DFT results

At the revTPSS level, AlCl3 (aluminium chloride) in C2/m (remark: it relaxed far from the starting structure) shows a mean atomic volume of 28.5 Å3/atom. In experiments on AlCl3 (C2/m), the volume is 22.09 Å³/atom (diffraction).
According to r2SCAN+D3, spinel Yb2CdS4 has a mean atomic volume of 24.2 Å3/atom. Measurements on it find a volume of 24.24 Å³/atom (diffraction).
At the r2SCANh level, α-Na2B4O7 in P-1 shows a mean atomic volume of 11.2 Å3/atom. Measurements on Na2B4O7 (P-1) find a volume of 10.13 Å³/atom (diffraction).
According to BLYP, LiCa3OsO6 (lithium calcium osmium oxide) in R-3c has a mean atomic volume of 12.8 Å3/atom. Experiment gives it a volume of 12.17 Å³/atom (290 K, diffraction).
According to revPBE+D3, uvarovite garnet Ca3Cr2Si3O12 has a mean atomic volume of 10.9 Å3/atom. In experiments on it, the volume is 10.79 Å³/atom (diffraction).
At the vdW-DF2 level, SrCu2O2 in I41/amd shows a mean atomic volume of 16.2 Å3/atom.
According to vdW-DF3-opt2, Heusler Ru2MnGa has a mean atomic volume of 13.2 Å3/atom.
According to DFT-r2SCAN, full-Heusler Ni2TiSn has a mean atomic volume of 14.0 Å3/atom. As measured, it has a volume of 14.11 Å³/atom (diffraction).
At the PBEsol, at 300 K with vibrations, on the crystal relaxed again in that level, cubic perovskite barium stannate shows a mean atomic volume of 14.2 Å3/atom. In experiments on BaSnO3 (Pm-3m), the volume is 13.87 Å³/atom (diffraction).
At the PBE0 level, Cs3As (cesium arsenide) in P63cm shows a mean atomic volume of 48.7 Å3/atom. In the lab, it shows a volume of 46.77 Å³/atom (293 K, diffraction).
According to r2SCAN+rVV10, YbCl2 (ytterbium(II) chloride) in Pbca has a mean atomic volume of 24.1 Å3/atom. In experiments on it, the volume is 25.61 Å³/atom (diffraction).
According to RPBE, LaCuOSe in P4/nmm has a mean atomic volume of 19.0 Å3/atom. Experimentally, it has a volume of 18.19 Å³/atom (diffraction).
According to r2SCAN+rVV10, LaOs2 intermetallic in P63/mmc has a mean atomic volume of 19.0 Å3/atom. In experiments on LaOs2 (Fd-3m), the volume is 19.29 Å³/atom (diffraction).
At the DFT-PBEsol level, bcc niobium shows a mean atomic volume of 17.5 Å3/atom. Experiment gives it a volume of 18.56 Å³/atom (diffraction).
At the r2SCAN+U level, LiNiPO4 in Pnma shows a mean atomic volume of 9.8 Å3/atom. As measured, it has a volume of 9.81 Å³/atom (diffraction).
At the HSEsol level, FeB-type lanthanum monosilicide in Pnma shows a mean atomic volume of 25.1 Å3/atom. As measured, it has a volume of 25.16 Å³/atom (diffraction).